Calculated properties

At the r2SCAN level, Mn3LaSrO7 [P2_1, monoclinic] shows a magnetization M of 0.33 Bohr magnetons per atom.
According to PBEsol, an isolated sheet of MnPTe3 has a magnetization M of 0.32 Bohr magnetons per atom.
At the WC level, NiPtCoFe [Pmmm, orthorhombic] shows a magnetization M of 1.39 Bohr magnetons per atom. Experiment gives NiPtCoFe (alloy, Fm-3m) a saturation moment per atom of 1.452 μB (50 K, isothermal magnetization).
According to r2SCAN, Pb2MnTaSi2 [C2/m, monoclinic] has a magnetization M of 0.61 Bohr magnetons per atom.
At the LDA level, ZrFe2SrO6 [P4/mmm, tetragonal] (at 6 GPa) shows a magnetization M of 0.30 Bohr magnetons per atom.
At the LDA+U level, TlCuC2O6 [R-3, rhombohedral] shows a magnetization M of 0.04 Bohr magnetons per atom.
According to LDA, HfVSe4 [Cmmm] has a magnetization M of 0.17 Bohr magnetons per atom.
According to r2SCAN, VCuKN2 [P-4m2, tetragonal] has a magnetization M of 0.20 Bohr magnetons per atom.
At the PBEsol level, an isolated sheet of BiMnSbTe4 shows a magnetization M of 0.71 Bohr magnetons per atom.
According to PBEsol, Al3TiO6 [R3, rhombohedral] (+1.5% biaxial strain in the (0001) plane) has a magnetization M of 0.10 Bohr magnetons per atom.
According to PBE+U, HgMn2LiF7 [Imma, orthorhombic] has a magnetization M of 0.00 Bohr magnetons per atom.
According to LDA, AlCrHfC [P6_3mc, hexagonal] has a magnetization M of 0.00 Bohr magnetons per atom.
At the PBEsol level, tetragonal perovskite RuSrO3 [I4/mcm, tetragonal] (+1.5% biaxial strain in the (110) plane, other dimensions held) shows a magnetization M of 0.34 Bohr magnetons per atom. Experimentally, unstrained RuSrO3 (orthorhombic perovskite, Pnma) has a saturation moment per atom of 0.32 μB (single crystal, magnetization).
According to PBE, Ni2Pd2Mn3 [R3m, rhombohedral] (remark: not the ground state; doubtful) has a magnetization M of 0.71 Bohr magnetons per atom.
According to LDA, NdGeSi [Imma, orthorhombic] (-1.5% biaxial strain in the (001) plane) has a magnetization M of 1.16 Bohr magnetons per atom.
At the PBE level, Ba2CoS2Br2 [I4/mmm] (spins alternating (101) planes) (remark: doubtful) shows a magnetization M of 0.00 Bohr magnetons per atom.